At the r²SCAN level, Pd2ZrS4 (space group I41/a) shows a cell volume per atom of 18 A^3/atom.

According to HSE, ordered Rb0.5Na2.5As (space group P-3m1) has a computed smallest direct gap of 0.74 eV.

According to r2SCAN+U, ScFeAs2O8 (space group P2/m) has an energy advantage of parallel spin alignment over the best alternative arrangement of -9 meV per magnetic atom.

At the r2SCAN+rVV10 level, BaIn2Te4 (space group Cccm) shows a theoretical density of 5.51 g/cc, a signed distance to the hull of all other phases (positive above) of -57 meV/atom and an atomisation energy per atom of 3.46 eV atom⁻¹.

At the r²SCAN level, PtSr (space group Pnma) shows a cell volume per atom of 26 A^3/atom.

According to HSE, cotunnite-type titania has a computed band gap of 3.3 eV. In the lab, TiO2 (phase not stated) shows a band gap of 3.2 eV (bulk).

According to r²SCAN, OsRu3Gd2 (space group P63/mmc) has a theoretical density of 12.47 g/cc, a signed distance to the hull of all other phases (positive above) of 7 meV/atom, an atomisation energy per atom of 6.09 eV atom⁻¹ and a density of states at the Fermi energy of 0.95 per eV per atom.

According to r²SCAN, the (1 0 3) surface of NiThSi (space group I41md) (spin-unpolarized) has a γ_surf of 1.6 J m-2.

At the r2SCAN+rVV10 level, V2Be2BaO8 (space group P-3) shows a cell volume per atom of 13 A^3/atom.

According to r2SCAN+U+rVV10, iron sesquioxide (Fe2O3) (space group C2/m) has a cell volume per atom of 11 A^3/atom. Experiment gives Fe2O3 (R-3c) a volume of 10.04 Å³/atom (diffraction).

At the r²SCAN level, CuBaB2O5 (space group Pmmm) shows a cell volume per atom of 13 A^3/atom. In experiments on CuBaB2O5 (C2), the volume is 13.04 Å³/atom (diffraction).

At the r2SCAN+rVV10 level, Zn4NaSb3 (space group P-6m2) shows a cell volume per atom of 25 A^3/atom. When Zn4NaSb3 (P63/mmc) is measured, the volume is 24.94 Å³/atom (295 K, diffraction).